I4Nb2O3 in C2 by HSE06+D3 => computed least direct gap 1.46 eV, computed band gap with spin-orbit coupling 1.34 eV, density 5.14 g/cm³, energy above competing phases 40 meV/atom
Cd2GeS4 in I-4 by HSEsol => computed least direct gap 2.78 eV, density 4.36 g/cm³, energy above competing phases 13 meV/atom
cubic AgBiBr6Cs2 by HSE06 => computed least direct gap 3.21 eV; vs experiment: AgBiBr6Cs2 (Fm-3m): smallest direct gap 2.5 eV (film, optical absorption)
RbPb2Br5 in I4/mcm by r2SCAN => computed least direct gap 3.60 eV; vs experiment: optical gap 3.51 eV (tetragonal layered, powder, optical absorption spectroscopy)
HO2Pt in Pmn21 by HSE06 => computed least direct gap 1.98 eV, density 9.88 g/cm³, energy above competing phases 185 meV/atom
Tl3BaCl5 in I4/mmm by r2SCAN+rVV10 => computed least direct gap 3.55 eV
MnNa2O4Tc in P2/m by r2SCAN+U => computed least direct gap 0.35 eV
CoF6K2V in Fm-3m by r2SCAN+U => computed least direct gap 2.51 eV
LaO6Pd3 in C2/m by r2SCAN => computed least direct gap 0.79 eV
CsF2Li in Fd-3m by HSE06 => computed least direct gap 7.80 eV, density 4.07 g/cm³, energy above competing phases 102 meV/atom
In2Mg2S5 in P-3m1 by HSE06 => computed least direct gap 2.16 eV
LaN3Zn3 in P63/m by HSE06 => computed least direct gap 1.73 eV, density 6.02 g/cm³
HfSSe in R3m by HSE06 => computed least direct gap 2.46 eV
AgI2 in R-3m by HSE06 => computed least direct gap 1.14 eV
BiAl4Se5 in P1 by HSE06 => computed least direct gap 1.75 eV
AcCuNb2O7 in Amm2 by HSE06 => computed least direct gap 1.02 eV
Be2F7MgRb in R-3m by r2SCAN => computed least direct gap 7.27 eV
As2Ge3O12Sr in P-3 by HSE06 => computed least direct gap 4.23 eV, density 5.53 g/cm³
Cs2Hg3Te2O10 in C2/m by HSE06 => computed least direct gap 2.18 eV
RbLiAl2Se4 in Cc by HSEsol => computed least direct gap 3.83 eV, density 3.59 g/cm³
PbCdSe2 in P3m1 by r2SCAN+rVV10 => computed least direct gap 1.09 eV
NiP2 in Pnma by HSE06 => computed least direct gap 0.88 eV; vs experiment: NiP2 (C2/c): optical gap 0.73 eV (298 K)
KCuCrF6 in P4mm by r2SCAN+U => computed least direct gap 1.15 eV
KMgSb in P4/nmm by HSE06 => computed least direct gap 1.90 eV